Computed values

At the PET-MAD-S 1.6 (machine-learned potential) level, Fr2KBiH2F4 [I4/mmm] (remark: without LO-TO splitting) shows a highest phonon wavenumber at q = 0 (without LO–TO splitting) of 1270 cm⁻¹.
At the PBEsol level, Li2CaOTe [P4/mmm] (remark: doubtful: two programs disagree under PBEsol; without LO-TO splitting) shows a highest phonon wavenumber at q = 0 (without LO–TO splitting) of 384 cm⁻¹.
In experiments on unstrained Ga2S3 (Cc), the highest zone-centre phonon is 411 cm⁻¹ (powder, infrared spectroscopy). According to r2SCAN, hexagonal Ga2S3 [P6_1] (-2% biaxial strain in the (0001) plane) (remark: without LO-TO splitting) has a highest phonon wavenumber at q = 0 (without LO–TO splitting) of 411 cm⁻¹.
At the LDA level, PdSn [P6_3/mmc] (on the lattice of AuSn) (remark: without LO-TO splitting) shows a highest phonon wavenumber at q = 0 (without LO–TO splitting) of 192 cm⁻¹.
At the PBEsol level, TiVMoIr [F-43m] (remark: without LO-TO splitting) shows a highest phonon wavenumber at q = 0 (without LO–TO splitting) of 277 cm⁻¹.
According to PBEsol, MgAg2SnS4 [P-42m] (remark: without LO-TO splitting) has a highest phonon wavenumber at q = 0 (without LO–TO splitting) of 337 cm⁻¹.
At the PBEsol level, CaYIr4 [F-43m] (+3% biaxial strain in the (001) plane) (remark: without LO-TO splitting) shows a highest phonon wavenumber at q = 0 (without LO–TO splitting) of 231 cm⁻¹.
At the r2SCAN level, SrMoF6 [P312] (+1.6% biaxial strain in the (11-20) plane, other dimensions held) (remark: doubtful: the cells may differ in a second way, such as a distortion that only some of them made, so their differences needn't come from the stated change; without LO-TO splitting) shows a highest phonon wavenumber at q = 0 (without LO–TO splitting) of 613 cm⁻¹.
At the PET-OMat-S (machine-learned potential) level, CoSn [P2_1/m] (on the lattice of AuSn) (remark: without LO-TO splitting) shows a highest phonon wavenumber at q = 0 (without LO–TO splitting) of 249 cm⁻¹.
According to r2SCAN+D3(BJ), Sc3InO6 [R-3] (remark: without LO-TO splitting) has a highest phonon wavenumber at q = 0 (without LO–TO splitting) of 682 cm⁻¹.
According to r2SCAN, RbCsHg2As2 [P-3m1] (remark: without LO-TO splitting) has a highest phonon wavenumber at q = 0 (without LO–TO splitting) of 142 cm⁻¹.
According to PBEsol, Nb3C2 [R3m] (remark: without LO-TO splitting) has a highest phonon wavenumber at q = 0 (without LO–TO splitting) of 653 cm⁻¹.
At the PBEsol level, Au3NbTe4 [P-43m] (-2% biaxial strain in the (110) plane) (remark: without LO-TO splitting) shows a highest phonon wavenumber at q = 0 (without LO–TO splitting) of 227 cm⁻¹.
At the r2SCAN level, BaMnGa2Ge [P4/mmm] (+2.4% biaxial strain in the (100) plane) (remark: without LO-TO splitting) shows a highest phonon wavenumber at q = 0 (without LO–TO splitting) of 316 cm⁻¹.
At the AM05 level, Ni3Al [Fm-3m] (remark: without LO-TO splitting) shows a highest phonon wavenumber at q = 0 (without LO–TO splitting) of 350 cm⁻¹.
According to BEEF-vdW, ordered Rb0.5K0.5CdAs [P-3m1] (remark: without LO-TO splitting) has a highest phonon wavenumber at q = 0 (without LO–TO splitting) of 166 cm⁻¹.